At the r2SCAN+rVV10 level, C5H8Cu2N4 in Pna2_1 shows an avg. Bader charge (Cu) of 0.74 e, an avg. Bader charge (C) of 0.53 e, an avg. Bader charge (N) of -1.39 e and an avg. Bader charge (H) of 0.18 e.

According to r2SCAN+rVV10, C3H6N14O2 in P-1 has an electron effective mass of 10.00 m0.

At the r2SCAN level, Al3Mo2V2 in R-3m (remark: metallic, and in good metals electrons carry most of the heat) shows a Pugh's ratio B/G of 2.91, a longitudinal acoustic velocity of 6.56 km s⁻¹, a speed of sound (transverse waves) of 3.18 km s⁻¹, an average speed of sound of 3.58 km s⁻¹, a Debye temperature θD of 437 K and a lower limit of lattice thermal conductivity of 1.2 W/(m K).

According to r2SCAN+rVV10, YLa4Te7 in Cm has an avg. Bader charge (La) of 1.70 e, an avg. Bader charge (Y) of 1.82 e and an avg. Bader charge (Te) of -1.23 e.

According to r2SCAN, MgLi3Na3Br8 in R-3m has a r2SCAN-calculated gap in the absence of spin-orbit effects of 5.29 eV.

At the HSE06 level, pyr-FeF3 shows a highest Fe on-site moment magnitude within atom-centered spheres of 4.13 Bohr magnetons and a highest F on-site moment magnitude within atom-centered spheres of 0.16 Bohr magnetons. In the lab, FeF3 (Fd-3m) shows an ordered moment of 3.32 μB (for Fe, by neutron scattering).

At the r2SCAN+U level, Mg3FeAl12Si4O36B4 in Pm shows an electron effective mass of 1.60 m0.

At the r2SCAN level, AlZnMgCa in F-43m shows a volume of 21.1 Å3/atom.

According to r2SCAN, Ag5TeS6 in C2/m has an unscreened Drude plasma energy of 3.24 eV, a smallest eigenvalue of the unscreened plasma frequency tensor of 2.75 eV, an energy of the lowest plasmon mode of 17.22 eV, a percentage of solar radiation absorbed by an opaque slab of 50 %, a visible light transmittance of a 10 nm film of 35 % and a spectral width of the indefinite-permittivity range of 0.00 eV.

According to HSE06, Co2Sr2O5 in Pm has a theoretical spin-resolved band gap (one channel) of 3.00 eV.

According to r2SCAN+rVV10, C4H6N11NaO2 in C2/c (remark: elastically unstable) has an elastic constant C11 of 30.3 GPa, an elastic constant C12 of 25.3 GPa, an elastic constant C13 of 29.6 GPa, an elastic constant C22 of 48.8 GPa, an elastic constant C23 of 29.7 GPa and an elastic constant C33 of 35.6 GPa.

According to r2SCAN + SOC, Ca5SnS6 in C2/m has a spin splitting of the valence band of 0.00 meV, a valence-band spin-splitting constant of 0.00 eV Å, a CB spin splitting of 0.00 meV and a spin-splitting coefficient α for conduction electrons of 0.00 eV Å.